At the MVS level, CdHg5Te6 [P3m1] shows a theoretical band gap E$_g$ of 1.08 eV.

According to DFT-PBEsol, MgS (magnesium sulfide) [P3m1] has a mean atomic volume of 22.6 Å³/atom. Experimentally, MgS (Fm-3m) has a volume of 17.61 Å³/atom (diffraction).

At the OFR2 level, Ta$_2$Al [I4/mmm] shows a mean atomic volume of 17.1 Å³/atom.

At the PET-MAD-S 1.6+D3(BJ) (machine-learned potential) level, SrPbF$_6$ (strontium hexafluoroplumbate) [R$\bar{3}$] (remark: without LO-TO splitting) shows a highest-frequency Γ mode without LO–TO splitting of 526 1/cm.